First-principles data

Task: estimate the Boltzmann equation in PET-MAD, on a structure that the potential relaxed and DFT didn't, with Sn's mass set to 207.2 result for Al2SnO4 (Ama2) (temperature: 300, mass of: Sn, mass: 207.2).
Answer: average lattice thermal conductivity at room temperature from the Boltzmann transport equation (machine-learned potential, mass of one element changed) 4.79 W m-1 K-1, lattice thermal conductivity along the most conductive direction at room temperature from the Boltzmann transport equation (machine-learned potential, atomic mass of one element changed) 5.32 W m-1 K-1, lowest directional κ_L at room temperature from the phonon Boltzmann transport equation using a machine-learning interatomic potential, with one element's mass modified 4.09 W m-1 K-1, MLIP-BTE phonon thermal conductivity anisotropy factor (highest/lowest direction) at room temperature with one element's atomic mass modified 1.30, average isotopically pure lattice thermal conductivity at room temperature (BTE, machine-learning potential, atomic mass of one element changed) 4.86 W m-1 K-1 and mean relative phonon linewidth at room temperature (BTE, machine-learning potential, one element's mass changed) 1.55 %

Q: What does Meep, on r²SCAN give for BaLaN4 (C2)?
A: The extinction ratio of the wire grid at 193 nm is 6.3 dB and the transmittance of the wire-grid polariser at a wavelength of 193 nm is 36 %.

Q: What does phonons at Γ and the response to a field (r²SCAN+rVV10) give for BeGeSb2 (I-42d)?
A: The static dielectric constant ε_s (AMSET input) is 14.7 and the effective phonon energy for polar optical scattering is 17 meV.

Q: What does r²SCAN+rVV10 give for a (0001) slab of NaInSnP2 (R3m) (remark: may be polar)?
A: The specific surface energy is 0.62 J/m^2.

Q: What does derived from AMSET without the carriers' screening of phonons (r²SCAN's bands fitted to HSE06's, with spin-orbit coupling), and from the phonons' Boltzmann equation (r²SCAN+rVV10) give for trigonal Mg3As2 (temperature: 300)?
A: The peak n-type ZT at 900 K with the lattice thermal conductivity scaled from 300 K is 1.84.

Task: estimate the r²SCAN result for CrGeTaN4 (P4122).
Answer: bulk elastic modulus 249 GPa

Task: estimate the r²SCAN result for Cu4MgNb2Te8 (P-4m2).
Answer: E_f -0.33 eV per atom

Q: What does r²SCAN, for the best-conducting or the mean polarisation give for Cs2K5GaAs2 (C2/m) (wavelength: 555, thickness: 200)?
A: The lowest plasmon energy (best-conducting or mean polarization) is 1.53 eV.

Task: estimate the r²SCAN+rVV10 result for a (10-11) slab of NiAs-type MnTe (remark: may be polar).
Answer: specific surface energy 0.72 J/m^2

Q: What does r²SCAN+D4 give for CuGaAlF7 (Cc)?
A: The V/N is 12.0 Å3/atom.

Q: What does isotropic Eliashberg theory in r²SCAN give for Ta2V3Ge (R-3m)?
A: The isotropic Eliashberg T_c is 4.8 K.

Q: What does r²SCAN give for thortveitite (Sc2Si2O7) (C2/m) (temperature: 300)?
A: The highest principal lattice thermal conductivity (LTC) at room temperature from an r2SCAN phonon BTE calculation is 10.90 W m-1 K-1, the directionally averaged lattice thermal conductivity κ_l at room temperature for a monoisotopic composition (Peierls–Boltzmann equation, r2SCAN) is 10.08 W m-1 K-1, the fractional four-phonon contribution to the inverse lifetime of heat-carrying phonons at room temperature from Boltzmann transport theory at the r2SCAN level is 12.7 %, the Λ_50 at room temperature (phonon BTE, r2SCAN) is 45.7 nm, the r2SCAN phonon thermal conductivity in the a direction at room temperature from Boltzmann transport theory is 9.95 W m-1 K-1 and the r2SCAN lattice thermal conductivity κ_L in the b direction at room temperature from the phonon Boltzmann equation is 9.35 W m-1 K-1.
In experiments on it, the thermal conductivity is 9.3 W/(m K) (polycrystal, 295 K, steady-state thermoreflectance).